- W3MoS7Se [P3m1]: rev-vdW-DF2 calculated smallest direct gap 1.006 eV
- BSiAsN4 [R3]: HSE06 calculated smallest direct gap 5.738 eV
- AlCdAgTe3 [Cm], under biaxial strain of +0.8% in the (001) plane: evGW@r2SCAN calculated smallest direct gap 1.613 eV
- Y2SeO6 [I-42m]: HSE12s calculated smallest direct gap 6.248 eV
- TiSe3 [Cmcm]: HSE06+D3(BJ) (remark: doubtful) calculated smallest direct gap 0.640 eV
- Al2Ga2AgCu3Te8 [C2], under biaxial strain of +1.6% in the (001) plane: PBEsol0 calculated smallest direct gap 1.464 eV
- SnSrCu2Se4 [I-42m]: r2SCAN calculated smallest direct gap 0.753 eV
- C8H28F10N4O2Ti2 [P21/c]: PBEsol (remark: not the ground state; doubtful) calculated smallest direct gap 0.623 eV
- C2H4N2Se2 [P21/c]: CAM-B3LYP calculated smallest direct gap 5.568 eV
- GaAlN2 [P3m1], uniaxial strain ε = -1.2% along [0001]: HSE06@PBE calculated smallest direct gap 4.319 eV
- C22H24O4 [P-1]: HSE06+D3(BJ) (remark: doubtful: the cell isn't fully relaxed) calculated smallest direct gap 3.567 eV, directionally averaged hole effective mass (harmonic mean) 8.640 mₑ
- Mg2Cd3ZnO6 [P2/m]: mBJ calculated smallest direct gap 2.484 eV
- Ga2Al4P3Sb3 [P-4m2]: PBEsol+D3 calculated smallest direct gap 0.482 eV
- C14H16Cl2N2O6 [P-1], under biaxial strain of -1.2% in the (100) plane: HSE06+D3(BJ) calculated smallest direct gap 2.516 eV
- Ga5ScB2N8 [P3m1]: HSE06 calculated smallest direct gap 3.520 eV, directionally averaged hole effective mass (harmonic mean) 0.722 mₑ
- Mg4Hg3CdS2Se6 [Cm], uniaxial strain ∥ [010]: +2%, transverse dimensions constant: PBEsol+D3(BJ) calculated smallest direct gap 0.504 eV
- Ga2MgO4 [Pnma]: MN12-SX calculated smallest direct gap 5.224 eV
- C6F4I2 [P21/c], at a pressure of 1.5 GPa: HSE12 calculated smallest direct gap 4.415 eV
- MgLi2Br4 [Cmmm]: HSE06 calculated smallest direct gap 5.840 eV
- TiLi2Na2S2O2 [C2/m], at a pressure of 12 GPa: HSE06 calculated smallest direct gap 1.050 eV, median energy of optical transitions 6.043 eV
- NbSe2Cl2, atomically thin sheet, uniaxial strain εyy = +2%, y in-plane and ⊥ shortest lattice vector: r2SCAN calculated smallest direct gap 1.330 eV
- cubic double perovskite NbScPb2O6: TASK calculated smallest direct gap 3.860 eV; vs expt.: NbScPb2O6 (alloy, Pm-3m): band gap = 3.2 eV (optical absorption edge)
- Pb2KCsAs2 [P3m1]: HSE06 calculated smallest direct gap 0.897 eV, directionally averaged hole effective mass (harmonic mean) 0.385 mₑ
- Cd3MgTeSe3 [Cm]: HSE06 calculated smallest direct gap 1.685 eV